Formula; Space group; System; Method; Calculated E_g [eV]; measured
ordered Hf₀.₅Zr₀.₅O₂; P-4m2, tetragonal; -1.5% isotropic strain within the (001) plane; GW (G0W0 from LDA); 6.2; -
CaMg₂Sb₂; P-3m1, trigonal; fixed CaMg₂Bi₂ cell; HSE06@PBE; 1.4; -
3R-MoSSe; R3m; -1% uniaxial strain along [11-20]; HSE06@PBE; 1.1; MoSSe (P3m1): band gap = 1.96 eV (film, 1 layer, 13 K, scanning tunnelling spectroscopy)
BaSrIn₂O₅; Cc, monoclinic; +0.5% axial strain in the [100] direction; HSE06@PBE; 2.2; -
ZnNaAgSnSe4; C2; at 2 GPa; HSE06@PBE; 1.7; -
SnPbHf₂O₆; Amm2, orthorhombic; -; PBE0@PBE; 4.0; -
ordered Sn₀.₅Ge₀.₅Se₀.₅Te₀.₅; R3m, rhombohedral; (0001) in-plane biaxial strain of +3%, no out-of-plane cell relaxation; PBEsol; 0.3; -
Cd₂HgS₃; Imm2, orthorhombic; (001) in-plane biaxial strain of -2.25%, no out-of-plane cell relaxation; HSE06@PBE; 1.5; -
BaSrHfTiO6; P4/nmm; -; PBE; 1.8; -
Al₂CTe; R3m, rhombohedral; [1-100], [0001] shear strain component = +4.5%; LDA (VWN); 0.0; -
Ti₂Si₃C₅; P3m1, trigonal; +1.6% axial strain in the [1-100] direction; HSE03; 1.5; -
GeSi3O8; P321; P321 order with 12% unlike pairs; LAK; 4.6; -
PbCdSeTe; R3m; on the lattice of PbHgSeTe; PBEsol; 0.0; -
Nb₃CrN₄; Imm2, orthorhombic; -1% isotropic strain within the (010) plane; PBEsol; 0.0; -
cesium hexachlorotellurate(IV); Fm-3m, cubic; fixed Rb₂TeCl₆ cell; HSE06@PBE; 3.3; unstrained Cs2TeCl6 (Fm-3m): optical gap = 3.15 eV (powder, 300 K, UV-vis absorption)
ordered MgS₀.₂₅Se₀.₂₅Te₀.₅; Pm, monoclinic; -; PBE0@PBE; 3.0; -
GeSiN₂O; Cm, monoclinic; -2.4% isotropic strain within the (100) plane; HSEsol; 5.1; -
Ni₃Sn₂Sb₂; C2/m, monoclinic; -; optB88-vdW; 0.0; -
B27 titanium monosilicide; -; +2.25% isotropic strain within the (001) plane; optB88-vdW; 0.0; unstrained TiSi (Pnma): band gap = 0 eV (metallic, no gap)
ordered Sc₀.₂₅Al₀.₇₅N; Cm, monoclinic; (100) in-plane biaxial strain of +2%, no out-of-plane cell relaxation; GLLB-SC; 5.5; -
ordered W₀.₇₅Mo₀.₂₅SeTe; Cm, monoclinic; -0.8% isotropic strain within the (100) plane; HSE06@PBE; 1.1; -
Ti3Ta2Nb3C4; P3m1; +3.6% biaxial strain in the (0001) plane; vdW-DF2; 0.0; -
Ga₃P₂As; I-4m2, tetragonal; -; revPBE; 0.9; -
ordered Zr₀.₇₅Hf₀.₂₅O₂; Amm2, orthorhombic; -; HSE06@PBE; 6.1; -